[rev-vdW-DF2] WSTe [P6₃mc]: volume per atom = 21.7 A^3/atom
[BLYP] MnFeCo₂Pt₂Ni₂ [Pmmm], (1,1) superlattice: volume per atom = 13.2 A^3/atom
[SCAN] gallium monosulfide, nanosheet: calculated direct band gap = 3.245 eV
[r²SCAN] BiSbSe₃, nanosheet, 180°-twisted bilayer, Se-on-Bi stacking (remark: doubtful): electron affinity = 5.01 eV
[PBEsol] HfGeSi₄C₆ [P3m1], (2,2) superlattice: volume per atom = 11.5 A^3/atom
[LDA] GeBiSbTe4, sheet (remark: doubtful: it includes the strain energy of another functional's geometry): formation energy = -0.06 eV/atom
[PBE] CsKNa₂Au₄ [Pmmm], (2,2) superlattice: theoretical density = 7.235 g/cc, mean nearest-neighbour distance = 3.172 Å, length of lattice vector a = 3.863 Å, b-axis length = 7.793 Å, c-axis lattice parameter = 15.34 Å, average distance from Cs to its 14 nearest neighbors = 3.783 Å
[SevenNet-0 (machine-learned potential)] α-tungsten silicide: elastic stiffness constant C44 = 58.93 GPa, Poisson's ratio (Voigt–Reuss–Hill average) = 0.365, polycrystalline P-wave velocity = 5.596 km/s, S-wave velocity of the polycrystalline material = 2.583 km/s, Debye temperature (elastic) = 362.0 K [measured: C44 = 211.6 GPa, Poisson's ratio = 0.14, Debye temperature = 625 K (single crystal, from elastic constants, from pulse-echo elastic constants at room temperature)]
[PBEsol] Mg6SSe5 [Cm]: effective mass of electrons = 0.20 mₑ
[PBE] GaAlAsP [R3m], 2 + 2 superlattice: volume per atom = 22.2 A^3/atom
[PBEsol] TaSiC₂ [P6₃mc]: volume per atom = 12.2 A^3/atom
[PET-MAD-S 1.6+D3(BJ) (machine-learned potential)] InGaTe₂, nanosheet: formation energy = -0.37 eV/atom
[PBE] platinum diarsenide [C2/c] (remark: doubtful: it includes the strain energy of another functional's geometry): formation energy = -0.33 eV/atom [measured: PtAs2 (Pa-3): formation enthalpy = -175.7 kJ/mol (powder, 298 K, torsion effusion decomposition pressures)]
[PBE] Ga₂AlAs₂Sb [Imm2] (remark: doubtful: the gap is so narrow that the bands may be inverted): hole conductivity effective mass (directional harmonic mean) = 0.055 mₑ
[r²SCAN] FeCoPt [I4mm] (remark: doubtful: it includes the strain energy of another functional's geometry): formation energy = -0.15 eV/atom
[LDA] Bi₂Se₂Te, nanosheet, 2L, parallel orientation, Se eclipsing Se: ionization energy = 5.82 eV
[PBEsol] CoPdNi [P3m1]: volume per atom = 12.0 A^3/atom
[PBEsol] HfZrS₂Te₂ [Pm]: DOS within ~0.4 eV of EF = 0.192 states/eV per atom
[PBE+D3] cadmium dibromide, nanosheet, bilayer, 180° twist, Br above subsurface Br: interlayer binding energy of the bilayer = 0.184 J/m^2
[PBE] BaPbAsI [Pmm2]: length of lattice vector a = 4.503 Å, b-axis length = 5.456 Å, c-axis lattice parameter = 8.382 Å, theoretical density = 4.405 g/cc, mean nearest-neighbour distance = 3.063 Å, average distance from Pb to its 2 nearest neighbors = 2.840 Å
[HSE06@PBE] WSeTe, nanosheet: calculated band gap = 1.93 eV
[LDA] B1 barium monotelluride: hole conductivity effective mass (directional harmonic mean) = 0.361 mₑ
[PET-OMat-S (machine-learned potential)] HfCoNi [Imma], 1 + 1 superlattice: volume per atom = 13.6 A^3/atom
[revTPSS] NiTa₂ [Fm3̄m]: DOS within ~0.4 eV of EF = 1.209 states/eV per atom